Calculations on MgMnC2O6 in R-3 (-1.5% biaxial strain in the (10-10) plane) with optB88-vdW+U yield a magnetic moment of 0.50 μB per atom.
With BEEF-vdW, we obtain for Nb2MoZn in P4/mmm (-2.25% uniaxial strain along [110]) a calculated electronic band gap of 0.00 eV.
With PET-OMAD-S (machine-learned potential), we obtain for NbMo7 in Cmmm a B0 of 246 GPa.
Calculations on Ba2AuSb in Fm-3m with PBEsol+D3(BJ) (remark: without LO-TO splitting) yield a highest-frequency Γ mode without LO–TO splitting of 113 cm-1.
Calculations on PdSnTe4 in C2/m (on the lattice of PdSnSe4) with rVV10 yield a mean density of states in a window of roughly ±0.2 eV centred on EF of 0.500 states/eV per atom.
With SevenNet-l3i5 (machine-learned potential), we obtain for WRh5Al4 in P4/mmm an elastic stiffness coefficient c44 of 97.58 GPa, a Poisson's ratio (Voigt–Reuss–Hill average) of 0.356, a polycrystalline longitudinal sound velocity of 5.551 km/s, a polycrystalline transverse sound velocity of 2.627 km/s and a θD from elastic constants of 365.7 K.
Calculations on ZrNbAs in I4/mmm (+1.6% biaxial strain in the (001) plane) with AM05 yield a calculated electronic band gap of 0.00 eV.
With MS0, we obtain for PbGeSiN4 in Imma a me* of 0.29 m_e.
With r2SCAN, we obtain for orthorhombic vanadium pentoxide in Pmmn (+1.5% uniaxial strain along [010]) a lowest optical phonon frequency at Γ (imaginary shown as negative) of 68.03 cm-1.
Calculations on Be4IrTl in F-43m with LDA yield a calculated electronic band gap of 0.00 eV.
Calculations on Lu2In2Se5S in Cm with rVV10 yield a theoretical density of 5.923 g/cm3, a nearest-neighbor distance averaged over all atoms of 2.660 Å, a cell length a of 20.51 Å, a length of lattice vector b of 4.118 Å, a c lattice constant of 7.125 Å and a β (conventional cell) of 110.3 °.
Calculations on ordered AlP0.5Sb0.5 in R-3m with PBEsol yield a formation energy per atom of -0.17 eV atom⁻¹.
Calculations on SrScGa in P4/nmm with PET-MAD-S 1.6 (machine-learned potential) yield a highest zone-center phonon frequency of the computed cell of 258.6 cm-1.
With r2SCAN, we obtain for Al4AsS3 in I4/mmm a mean density of states in a window of roughly ±0.2 eV centred on EF of 0.318 states/eV per atom.
Calculations on YTi2TaO8 in I-4m2 with MACE-MPA-0 (machine-learned potential) yield a G_Hill of 36.43 GPa, a Young's modulus E in the Hill approximation of 102.7 GPa, an elastic stiffness coefficient c11 of 311.7 GPa, an elastic stiffness coefficient c12 of 97.05 GPa, an elastic stiffness coefficient c13 of 126.4 GPa and an elastic stiffness coefficient c33 of 378.4 GPa.
With PBEsol, we obtain for Ni4AuGa3 in P4/mmm an intrinsic resistivity at 300 K of 16.7 micro-ohm cm.
With PBEsol, we obtain for KNa2N9 in C2/m a theoretical density of 1.808 g/cm3, a nearest-neighbor distance averaged over all atoms of 1.537 Å, a cell length a of 6.591 Å, a length of lattice vector b of 11.44 Å, a c lattice constant of 5.578 Å and a β (conventional cell) of 112.7 °.
With PBEsol+D3(BJ), we obtain for BaAlGaTe4 in P-42m a hole effective mass (harmonic mean over directions) of 0.264 m_e and a highest zone-center phonon frequency of the computed cell of 340.1 cm-1.
Calculations on ordered Mg0.5Zn0.5O in P-4m2 with r2SCAN yield a volume of 11.8 Å3/atom.
With TM, we obtain for ordered Zr0.5Ti1.5Pd in Amm2 a volume of 16.8 Å3/atom.
With r2SCAN, we obtain for MgCd2ZnSSe3 in Pm a formation energy per atom of -0.95 eV atom⁻¹.
Calculations on perovskite KMgF3 in Pm-3m (+2.25% shear strain between [001] and [110]) with r2SCAN yield a calculated electronic band gap of 8.33 eV.
Calculations on wurtzite boron phosphide (+2% uniaxial strain along [11-20]) with WC yield a calculated electronic band gap of 0.72 eV. Experimentally, unstrained BP (adamantine, F-43m) has a band gap of 2.0 eV (300 K).
With PBEsol, we obtain for SrAgPtSi2 in I-4m2 a formation energy per atom of -0.60 eV atom⁻¹.
With r2SCAN, we obtain for Mg4Pt3AuGa2 in C2 (+2% biaxial strain in the (001) plane) a volume of 18.1 Å3/atom.
Calculations on PoCl in C2/m (+1.5% biaxial strain in the (001) plane) with r2SCAN+rVV10 yield an E_strained − E_unstrained of 2.645 meV atom⁻¹ and a mean in-plane stress (negative in compression) of 0.873 GPa.
Calculations on ordered Co2Al2Si0.5Ge0.5 in C2/m with PET-OMat-S (machine-learned potential) yield a B0 of 150 GPa.
Calculations on AgAl3 in Pmmm with PBEsol yield a mean density of states in a window of roughly ±0.2 eV centred on EF of 0.325 states/eV per atom, a Drude plasma energy ħω_p averaged over directions of 9.372 eV and a (ρλ)_avg over directions of 7.516 10⁻¹⁶ Ω m².
With HSE06, we obtain for ScSbNi2O6 in R3 (remark: not the ground state) a cell length a of 5.167 Å, a c lattice constant of 14.03 Å, a theoretical density of 5.836 g/cm3, a nearest-neighbor distance averaged over all atoms of 2.003 Å, a distance from nickel to the closest atom in its first coordination shell of 2.038 Å and a longest Ni bond length in the first coordination shell of 2.151 Å. In experiments on it, a = 5.168, c = 14.012 Å (trigonal corundum-related Ni3TeO6 type, 295 K, hexagonal setting, X-ray powder diffraction).
With r2SCAN, we obtain for zircon-type ScVO4 in I41/amd a lowest optical phonon frequency at Γ (imaginary shown as negative) of 104.1 cm-1, an average lattice thermal conductivity at 300 K of 4.120 W m⁻¹ K⁻¹, a lattice thermal conductivity perpendicular to the c axis at 300 K of 4.236 W m⁻¹ K⁻¹, a c-axis κ_lat at 300 K of 3.888 W m⁻¹ K⁻¹ and a mean κ_lat of the monoisotopic crystal at T = 300 K of 4.123 W m⁻¹ K⁻¹.
Calculations on Pb3SnSe3Te in R3m (-3% biaxial strain in the (0001) plane, other dimensions held) with PBEsol (remark: without LO-TO splitting) yield a highest-frequency Γ mode without LO–TO splitting of 163 cm-1.
With r2SCAN, we obtain for hafnium silicate in I41/amd a lowest optical phonon frequency at Γ (imaginary shown as negative) of 144.5 cm-1, an ε∞ (isotropic average) of 3.707, a mean long-wavelength refractive index of 1.925 and a birefringence Δn (ne − no) of 0.053. Experimentally, HfSiO4 (phase not stated) has an electronic permittivity of 3.8.